{"compound": "Fe₇Ir₃Ni₃Pd", "space_group": "P4mm", "method": "r²SCAN", "computed band gap [eV]": 0.00}
{"compound": "AsMnTi", "space_group": "P6̄2m", "system": "120° spin configuration", "method": "AM05", "largest atomic spin magnetic moment [μB]": 1.245, "energy relative to the ferromagnetically initialized state [meV per Mn atom]": -38.75}
{"compound": "Ag₂GeNiSe₄", "space_group": "Pmn2₁", "method": "PBEsol", "theoretical density [g/cm^3]": 6.014, "average nearest-neighbor distance [Å]": 2.368, "cell length a [Å]": 7.635, "unit cell dimension b [Å]": 7.135, "unit cell dimension c [Å]": 6.719, "⟨d⟩ from the Ni site to its 4 NNs [Å]": 2.277}
{"compound": "Co₃Ti", "space_group": "I4/mmm", "method": "PBEsol", "magnetization M [Bohr magnetons per atom]": 0.73}
{"compound": "ScCu2Ni2In", "space_group": "P-4m2", "method": "PBEsol", "DOS near E_F (about ±0.4 eV) [states/eV per atom]": 0.659}
{"compound": "C₅Nb₂Ta₂", "space_group": "Cm", "system": "-1.2% (001) biaxial strain", "method": "r²SCAN", "d_max from C to its first coordination shell [Å]": 2.336, "ε_zz (z normal to the (001) plane) [%]": 0.787}
{"compound": "BaCaO₆Sn₂", "space_group": "R32", "method": "r²SCAN", "hole eff. mass (directional harmonic avg.) [m0]": 1.862}
{"compound": "Ba₅In", "space_group": "P4/mmm", "system": "+2% axial strain in the [100] direction", "method": "LDA", "computed band gap [eV]": 0.00}
{"compound": "AlLa₁₂Sn₃", "space_group": "P4/mmm", "method": "r2SCAN+SOC", "DOS near E_F (about ±0.4 eV) [states/eV per atom]": 1.155}
{"compound": "magnesium monosulfide (MgS)", "space_group": "P3m1", "method": "mBJ", "computed direct band gap [eV]": 5.060}
{"compound": "ruthenia (RuO₂)", "space_group": "P4₂/mnm", "system": "+1.5% [110]/[001] shear strain", "method": "r²SCAN", "DOS near E_F (about ±0.2 eV) [states/eV per atom]": 0.510, "strain energy per atom [meV per atom]": 0.891, "shear stress component [GPa]": 1.827}
{"compound": "Ta₂V₃W", "space_group": "R3̄m", "system": "-1% (112̄0) biaxial strain", "method": "PBEsol", "remark": "doubtful: the average over energy may be far from the value at the Fermi level itself, and can even change the other way", "DOS near E_F (about ±0.2 eV) [states/eV per atom]": 0.572}
{"compound": "YCo2Si2", "space_group": "I4/mmm", "system": "at 5 GPa", "method": "r²SCAN", "average volume per atom [Å^3/atom]": 14.0}
{"compound": "NbSe₂Sn₂Te₄", "space_group": "P3m1", "method": "r2SCAN+rVV10", "theoretical density [g/cm^3]": 6.544, "average nearest-neighbor distance [Å]": 2.896, "cell length a [Å]": 3.640, "unit cell dimension c [Å]": 22.09, "⟨d⟩ from the Sn site to its 6 NNs [Å]": 3.025}
{"compound": "C4H4N2O3", "space_group": "P-1", "system": "at 3 GPa", "method": "r2SCAN+D4", "average volume per atom [Å^3/atom]": 7.9, "measured": "C4H4N2O3 (P-1) at ambient pressure: volume = 9.08 Å³/atom (150 K, diffraction)"}
{"compound": "BaFeO₆Rh", "space_group": "P312", "system": "1.5 GPa", "method": "vdW-DF-cx", "remark": "doubtful", "magnetization M [Bohr magnetons per atom]": 0.12}
{"compound": "C₂₂H₂₄S₂", "space_group": "P1̄", "method": "LDA", "remark": "doubtful: the result may owe much to the strain of another method's geometry", "hole eff. mass (directional harmonic avg.) [m0]": 4.226}
{"compound": "BiGaHf₂Pt₂", "space_group": "Pmm2", "method": "r²SCAN", "computed band gap [eV]": 0.77}
{"compound": "Cu₂Ga₃Sn", "space_group": "Cmmm", "method": "HSE06", "ΔE_f [eV/atom]": 0.11}
{"compound": "C₆F₄S₄", "space_group": "P2₁/c", "method": "PET-MAD-S 1.6+D3(BJ) (machine-learned potential)", "compression modulus [GPa]": 10}
{"compound": "FeIr2Zn", "space_group": "P4/mmm", "system": "+2% biaxial strain in the (001) plane", "method": "TPSS", "DOS near E_F (about ±0.4 eV) [states/eV per atom]": 0.784, "largest atomic spin magnetic moment [μB]": 2.524}
{"compound": "Pt₃Ti₂", "space_group": "Cmcm", "method": "MEAM (force field)", "remark": "without LO-TO splitting", "ω_max(Γ) [cm^-1]": 303}
{"compound": "AgBiIn₂Ni₃", "space_group": "Cm", "method": "MACE-MPA-0 (machine-learned potential)", "compression modulus [GPa]": 78}
{"compound": "Sn3Te", "space_group": "I-4", "method": "r²SCAN", "remark": "doubtful: this method may have relaxed the cell to another structure than the given one", "DOS near E_F (about ±0.4 eV) [states/eV per atom]": 0.338, "elastic stiffness c11 [GPa]": 24.30, "elastic stiffness c12 [GPa]": 1.05, "elastic stiffness c13 [GPa]": 5.24, "elastic stiffness c33 [GPa]": 25.78, "elastic stiffness c44 [GPa]": -0.71}